Simulation summary

HSE predicts that a sheet of MnBi2S2Te2 has a net spin moment of 0.71 μ_B/atom. rSCAN gives Ru₂CoNi (No. 123) a net spin moment of 0.64 μ_B/atom. LDA gives L10 iron platinum (No. 123) (+1% biaxial strain parallel to (001)) a net spin moment of 1.56 μ_B/atom. When unstrained FePt (P4/mmm) is measured, the net moment is 1.7 μB/atom. WC gives W₂Ni₃Co₃ (No. 38) (using the W₂Rh₃Co₃ cell parameters) a net spin moment of 0.00 μ_B/atom. RPBE predicts that CoNiO₂ (No. 166) has a net spin moment of 0.25 μ_B/atom. PBEsol0 gives Cd₅MnS₅Se (No. 156) (pressurized to 0.5 GPa) a net spin moment of 0.42 μ_B/atom. GGA-PBEsol predicts that TiCr2MoN4 (Pmm2) has a net spin moment of 0.02 μ_B/atom. PBE+U gives CuCoCrF6 (P42nm) a net spin moment of 0.00 μ_B/atom. GGA-PBEsol predicts that Fe3Co8Pd (P2/m) (+1% biaxial strain in the (010) plane) has a net spin moment of 1.73 μ_B/atom. LDA predicts that Y2MnCoPb2 (P-4m2) has a net spin moment of 0.54 μ_B/atom. WC predicts that a nanosheet of CoCl₂ (cobalt chloride) (+1% uniaxial strain along the shortest lattice vector) has a net spin moment of 1.00 μ_B/atom. PBE+U gives Gd₃ZrBi₅ (No. 193) a net spin moment of 0.79 μ_B/atom. r²SCAN predicts that NdZn2Si2 (I4/mmm) has a net spin moment of 0.70 μ_B/atom. GGA-PBE predicts that MnVO₄ (No. 65) (+2% biaxial strain parallel to (001), zero out-of-plane strain) has a net spin moment of 0.64 μ_B/atom. GGA-PBE gives K₂ReBr₆ (potassium hexabromorhenate) (No. 225) (using the K₂ReCl₆ cell parameters) a net spin moment of 0.33 μ_B/atom. PBE+U predicts that Rb2V4O9 (P42/m) has a net spin moment of 0.27 μ_B/atom. GGA-PBE predicts that Y₂Co₇B₃ (No. 191) has a net spin moment of 0.32 μ_B/atom. In experiments on it, the saturation moment per atom is 0.11 μB. HSEsol predicts that stannite Cu2MnSnS4 (I-42m) (-0.75% biaxial strain in the (001) plane) has a net spin moment of 0.62 μ_B/atom. When unstrained Cu2MnSnS4 (I-42m) is measured, the saturation moment per atom is 0.5875 μB (in a saturating field, 1.4 K, vibrating-sample magnetometry). GGA-PBEsol gives LuVO3 (Imma) a net spin moment of 0.40 μ_B/atom. PBE+D3(BJ) predicts that VSSe (No. 156) (+0.8% biaxial strain parallel to (0001)) (remark: doubtful) has a net spin moment of 0.17 μ_B/atom. LAK predicts that NaCuVO₄ (No. 63) has a net spin moment of 0.14 μ_B/atom. AM05 gives MnFeSb (No. 189) a net spin moment of 1.63 μ_B/atom. GGA-PBEsol gives Ba₂FeNbO₆ (barium iron niobate) (No. 123) a net spin moment of 0.40 μ_B/atom. GGA-PBE gives La2Ni2ZnB2 (C2/c) a net spin moment of 0.00 μ_B/atom. r²SCAN gives CrSb2 (Fdd2) (+1.5% biaxial strain in the (010) plane) a net spin moment of 0.00 μ_B/atom. When unstrained CrSb2 (I4/mcm) is measured, the saturation moment per atom is 0.4 μB (saturation moment). GGA-PBEsol predicts that MnCoAl₂ (No. 123) (+2.4% biaxial strain parallel to (110), zero out-of-plane strain) has a net spin moment of 0.39 μ_B/atom. revPBE predicts that Li2CuO2 (Immm) has a net spin moment of 0.20 μ_B/atom. Experiment gives it a saturation moment per atom of 0.198 μB (single crystal, in a saturating field, 1.45 K, pulsed-field magnetization to 60 T). PBE+U gives Eu₃Pd₁₃B₂ (No. 191) a net spin moment of 1.15 μ_B/atom. LDA predicts that CaMnSO₂ (No. 123) has a net spin moment of 0.00 μ_B/atom. GGA-PBE gives Ti₂TaVS₈ (No. 35) a net spin moment of 0.12 μ_B/atom. vdW-DF-cx predicts that FeMo2 (P-3m1) (P-3m1 order with 42% unlike pairs) has a net spin moment of 0.71 μ_B/atom. GGA-PBE gives beta-MnO2 (P42/mnm) (at 5 GPa) a net spin moment of 1.00 μ_B/atom.